DFT results

| crystal | symmetry | case | experiment | theory | remark | result |
|---|---|---|---|---|---|---|
| Ta2TiSiC4 | P3m1, #156 | - | - | HSEsol | - | bulk elastic modulus 216 GPa |
| In2La4O | I4/mmm, #139 | - | - | DFT-LDA | - | density of states N(E) averaged over approximately E_F ± 0.2 eV 0.805 states/eV per atom |
| MoTiN | P4/mmm, #123 | - | - | DFT (PBEsol) | without LO-TO splitting | highest phonon wavenumber at q = 0 (without LO–TO splitting) 625 1/cm |
| TaRb3Te2Po2 | Fmm2, #42 | - | - | DFT (PBEsol) | - | m_e* 0.84 m_e |
| Al2AgNi | Fm-3m, #225 | - | - | r2SCAN meta-GGA | - | room-temperature resistivity 7.0 μΩ cm |
| BaSi2 | P4332 | +2% biaxial strain in the (111) plane, other dimensions held | BaSi2 (orthorhombic, Pnma): highest zone-centre phonon = 486 cm⁻¹ (film, Raman microscopy) | HSE06 hybrid DFT | without LO-TO splitting | highest phonon wavenumber at q = 0 (without LO–TO splitting) 348 1/cm |
| GaCuRh2 | Fm-3m, #225 | - | - | DFT (PBEsol) | - | density of states N(E) averaged over approximately E_F ± 0.2 eV 0.997 states/eV per atom; mean Fermi velocity ⟨v_F⟩ 3.446 10⁵ m/s; free-carrier plasma energy averaged over all directions 5.928 eV; direction-averaged ρλ 7.132 10⁻¹⁶ Ω m² |
| PdLaCa | I4mm, #107 | - | - | r2SCAN meta-GGA | - | mass per unit volume 5.297 g/cc; mean NN distance 3.082 Å; unit cell dimension a 3.645 Å; c-axis length 13.47 Å; mean distance d_avg of the 8 nearest atoms from the Pd site 3.099 Å |
| Ga4NSb3 | Pmm2, #25 | - | - | r2SCAN+SOC | - | volume 23.5 Å^3/atom |
| Pt2SeS | Fmmm | -2.25% uniaxial strain along [100], other dimensions held | - | HSE06 hybrid DFT | - | theoretical minimum direct band gap 1.461 eV; total energy per atom referenced to zero strain 6.336 meV atom⁻¹; stress along the uniaxial loading direction (positive for tension) -4.554 GPa |
| Sr2MgSb2 | P-3m1, #164 | - | - | DFT-LDA | doubtful: the cell is unstable against strain in DFT | elastic stiffness constant C11 42.67 GPa; elastic stiffness constant C12 47.27 GPa; elastic stiffness constant C13 18.25 GPa; elastic stiffness constant C33 72.38 GPa; elastic stiffness constant C44 17.08 GPa |
| ordered Al0.2Ga0.8As | R3m, #160 | - | Al0.2Ga0.8As (alloy, F-43m): band gap = 1.76 eV (film, low temperature, -400 mV bias, photocurrent onset) | DD-PBE0+SOC | - | theoretical E_g 1.04 eV |